Calculated properties

[MACE-MPA-0 (machine-learned potential)] WRuIrCo in No. 47: bulk modulus = 321 GPa
[GLLB-SC] AuAlCl4 in No. 12, P = 3 GPa: hole mass (harmonic mean over directions) = 2.348 m_e
[HSE06@PBE] ordered PbSe0.5Te0.5 in No. 99, uniaxial strain ∥ [001]: +0.5%: calculated smallest direct gap = 0.751 eV; vs measured: unstrained PbSe0.5Te0.5 (alloy, Fm-3m): band gap 0.3 eV (300 K, optical gap)
[PBEsol] Ca4PSbO in Cmcm, Amm2 order with 78% unlike pairs: density = 3.370 g/cm³, mean distance to the nearest neighbour = 2.596 Å, lattice constant a = 6.417 Å, lattice constant b = 15.66 Å, lattice constant c = 6.455 Å
[r2SCAN] Cu3CoF6 in P21/c: largest spin moment on one atom = 0.970 μB
[PBEsol] ZrMoO5 in No. 107, P = 12 GPa (remark: doubtful): hole mass (harmonic mean over directions) = 1.695 m_e
[r2SCAN] ordered MgSe0.5Te0.5 in No. 160: formation energy = -1.24 eV/atom
[PET-MAD-S 1.6 (machine-learned potential)] ordered In0.8Al0.2P in No. 160: bulk modulus = 67 GPa
[PBEsol] ordered Mg0.75Zn0.25O in No. 156: hole mass (harmonic mean over directions) = 1.002 m_e
[SevenNet-l3i5 (machine-learned potential)] WMoC in I-4m2 (remark: without LO-TO splitting): highest zone-center phonon frequency = 665 cm-1
[PET-OMAD-S+D3(BJ) (machine-learned potential)] 2H-tungsten diselenide, P = 1.5 GPa: lowest optical phonon at the zone centre (negative if imaginary) = 32.22 cm⁻¹
[PBEsol] ordered Sn0.1Si0.9 in No. 44, keeping the GeSi9 lattice: calculated band gap = 0.00 eV